DFT results

vdW-DF2 gives Cs2HgSn3S8 (P212121) an a-axis lattice constant of 7.960 Å, a lattice parameter b of 12.740 Å and a unit-cell edge length c of 18.738 Å. In the lab, Cs2HgSn3S8 (P212121) shows a = 7.667, b = 12.341, c = 17.901 Å (293 K, diffraction, on the paper's own axes).